Calculations on the (100) surface of rutile SnO2 (space group P42/mnm) (9.5 Å film) with r²SCAN yield a conduction band minimum below the vacuum level of 6.31 eV. As measured, SnO2 (P42/mnm) has an electron affinity of 4.3 eV. With PBE, we obtain for cubic silicon nitride a cell parameter a of 7.787 angstrom. As measured, Si3N4 (Fd-3m) has a = 7.8 Å (γ, powder, X-ray diffraction). With rev-vdW-DF2, we obtain for Ti4AlSi3 (space group I4/mmm) a density of states N(E) averaged over approximately EF ± 0.4 eV of 0.615 states/eV per atom. With PBE, we obtain for a neutral As-on-Al antisite defect in GaAl₃As₃Sb (space group No. 160) (32-atom cell) a calculated largest gap near EF of 0.236 eV and a calculated gap between the highest occupied and lowest unoccupied levels of 0.236 eV. With PBE, we obtain for the (111) face of L12 PtNi₃ (8.4 Å film) a calculated VBM–CBM gap of 0.00 eV. With SCAN, we obtain for a free-standing 2D crystal of Sn₂GeSe₆ (space group No. 12) (2 layers) a conduction band minimum below the vacuum level of 5.56 eV. With PBE, we obtain for the (100) face of MnP-type nickel monosilicide (10.3 Å film) a density of states N(E) averaged over approximately EF ± 0.2 eV of 0.413 states/eV per atom. Calculations on the (010) face of GeSc₂Se₂Te₂ (space group No. 44) (8.6 Å film) with PBEsol yield an ionisation energy of 4.78 eV. Calculations on a free-standing 2D crystal of MoW₃S₈ with PBEsol yield a conduction band minimum below the vacuum level of 3.96 eV. With PBE, we obtain for a free-standing 2D crystal of NbSSe (space group No. 186) (3 layers) a density of states N(E) averaged over approximately EF ± 0.2 eV of 0.902 states/eV per atom. Calculations on the (100) face of tetragonal BaNi₂As₂ (6.2 Å film) with PBE yield a calculated VBM–CBM gap of 0.00 eV. When bulk BaNi2As2 (I4/mmm) is measured, the band gap is 0 eV (metallic, no gap). Calculations on the (10-10) face of B4 zinc(II) oxide (11.4 Å film) with PBE yield an avg. NN distance rNN of 1.941 angstrom, a separation of the film's two opposite outermost atomic planes of 9.445 angstrom and a smallest interatomic separation of 1.863 angstrom. With rigid-ion Morse (force field), we obtain for monoclinic zirconium dioxide (space group No. 14) an atomic volume of 11.8 Å3/atom. When it is measured, the volume is 11.70 Å³/atom (diffraction). With PBE, we obtain for the (001) face of C54-titanium disilicide (8.5 Å film) (remark: doubtful: it includes the strain energy of another functional's geometry) a specific surface energy of 1.90 J/m^2. Calculations on CuGa2SiN4 (space group P-6m2) with PET-OMAD-S (machine-learned potential) yield a frequency of the lowest Γ-point optical mode (negative values denote imaginary frequencies) of 66.73 1/cm. With PBEsol, we obtain for In₃GaN₄ (space group No. 156) an atomic volume of 14.4 Å3/atom.